Calculated properties

[r²SCAN+SOC] Cr2RuIr9 (space group P4/mmm, No. 123): orbital moments (spins along a, Cr) = 0.058 μB
[G0W0@r²SCAN] stannite Cu2ZnGeSe4 (space group I-42m), on the HSE06 structure: calculated band gap = 0.69 eV; vs measured: Cu2ZnGeSe4 (I-4): band gap 1.38 eV (powder, diffuse reflectance)
[DFT (r2SCAN)] amorphous Fe48Y19Co17Ga16 (remark: a learned potential made the glass; the density missed its lab check): mean coordination by solid-angle shells = 12.005, mean bond length by solid-angle shells = 2.782 Å
[hybrid DFT (HSE06)] Ca6Tc2N6H (space group R-3): calculated band gap = 0.25 eV
[DFT (r2SCAN)] CaAu2Ge2 (space group I4/mmm, No. 139): quadrupole coupling size (Au) = 49.7 MHz, highest NQR line (Au) = 24.9 MHz
[DD-RSH-CAM] IrSbAs (space group P2_1/c, No. 14), point defect H_i: transition level above valence band (+1/-1) = 0.93 eV, transition level below conduction band (+1/-1) = 0.16 eV
[DFT (r2SCAN)] YAu (space group Cmcm, No. 63): field gradient Vzz (Au) = 21.4 ×10²¹ V/m², field gradient's asymmetry (Au) = 0.08, quadrupole coupling size (Au) = 283 MHz, highest NQR line (Au) = 141 MHz
[DFT (r2SCAN)] CrNp8S17 (space group C2/m, No. 12): mean Bader basin volume (Cr) = 9.6 Å³, mean Bader basin volume (Np) = 18.7 Å³, mean Bader basin volume (S) = 24.4 Å³